First-principles data

orthorhombic MgZnGeO4 in Cmc21, orthorhombic by DFT-r2SCAN -> CBM effective mass 0.29 m₀
tetragonal ZnPb4Se2Te3 in I-4m2, tetragonal by DFT-r2SCAN -> crystal density 5.935 g cm⁻³, average nearest-neighbor distance 2.898 Å, unit cell dimension a 4.681 Å, unit-cell edge length c 36.65 Å, Pb-site bond length averaged over the 4 nearest neighbours 3.047 Å
rhombohedral Ti2NSb in R3m, rhombohedral by DFT (LDA) -> theoretical electronic band gap 0.0 eV
2H-TaSe2 by HSE06+D3(BJ) (remark: without LO-TO splitting) -> highest Γ-point phonon frequency 285 cm⁻¹
orthorhombic CoPt in Pmma, orthorhombic by DFT-PBEsol -> formation enthalpy -0.1 eV/atom; vs experimental value: CoPt (P4/mmm): formation enthalpy = -26.8 kJ/mol (ordered)
cubic In4LaY in F-43m, cubic by DFT-r2SCAN -> bulk resistivity at room temperature 40 μΩ·cm
rhombohedral BaTiO3, +2.25% uniaxial strain along [11-20], other dimensions held by DFT-PBEsol -> theoretical electronic band gap 2.4 eV; vs experimental value: unstrained BaTiO3 (tetragonal, P4mm): band gap = 3.2 eV (approximate)
Ca3Ga3Ge2SbO14 in P321, on the lattice of Sr3Ga3Ge2SbO14 by DFT-HSE06 -> theoretical Eg (direct) 4.864 eV
rhombohedral Na2CaSnCl6 in R3, rhombohedral by DFT-PBEsol -> CBM effective mass 1.48 m₀
rhombohedral BaS in R3m, rhombohedral by PET-MAD-S 1.6 (machine-learned potential) -> average lattice thermal conductivity at 300 K 3.547 W m⁻¹ K⁻¹, 300 K lattice thermal conductivity (LTC) transverse to the c axis 3.563 W m⁻¹ K⁻¹, c-axis component of the lattice thermal conductivity tensor at 300 K 3.516 W m⁻¹ K⁻¹, isotopically pure lattice thermal conductivity κ_pure at 300 K, averaged over x, y and z 3.559 W m⁻¹ K⁻¹
tetragonal FePt2Pd in P4/mmm, tetragonal by DFT-PBEsol (remark: not the ground state) -> V/N 14 Å³/atom
tetragonal YHfGe in P4/nmm, tetragonal by r2SCAN+SOC -> formation enthalpy -0.8 eV/atom
CoCuPt8 in Cmmm by EAM (force field) -> lowest q = 0 optical phonon frequency ν_opt (minus sign if imaginary) 65.67 cm⁻¹
cubic InSnP in F-43m, cubic by DFT (LDA) (remark: doubtful) -> lowest q = 0 optical phonon frequency ν_opt (minus sign if imaginary) 41.65 cm⁻¹
tetragonal Hf5BN4 in I4/m, tetragonal, at 6 GPa by r2SCAN+rVV10+SOC -> V/N 12 Å³/atom
Ta2AlC MAX phase in P63/mmc, -2% biaxial strain in the (11-20) plane by DFT-r2SCAN -> mean density of states in a window of roughly ±0.2 eV centred on EF 0.294 states/eV per atom, strain energy Es 14.26 meV per atom, average in-plane stress (tensile positive) -8.034 GPa
TiRhCuGa in F-43m by BEEF-vdW -> formation enthalpy -0.5 eV/atom
tetragonal MnCo3Ga4 in P4/mmm, tetragonal, +3% uniaxial strain along [001] by PBEsol+DMFT -> theoretical electronic band gap 0.0 eV
tetragonal MoRh3Ga2 in P4/mmm, tetragonal by DFT-r2SCAN -> formation enthalpy -0.5 eV/atom
trigonal ZrSn2S3Se3 in P3m1, trigonal, -0.75% uniaxial strain along [11-20] by SCAN+rVV10 -> strain energy Es 0.011 meV per atom, uniaxial stress (tension positive) -0.826 GPa
ZnSnAs2 in P-4m2 by DFT-r2SCAN -> V/N 25 Å³/atom; vs experimental value: ZnSnAs2 (I-42d): volume = 25.04 Å³/atom (diffraction)
rhombohedral BaSrPtSi in R3m, rhombohedral by DFT (LDA) -> V/N 32 Å³/atom
orthorhombic KSc2F7 in Cmmm, orthorhombic by DFT (LDA) (remark: doubtful: it includes the strain energy of another functional's geometry) -> formation enthalpy -4.0 eV/atom
In3Al4P4As3 in R3m, at 3 GPa by DFT-r2SCAN (remark: without LO-TO splitting) -> highest Γ-point phonon frequency 472 cm⁻¹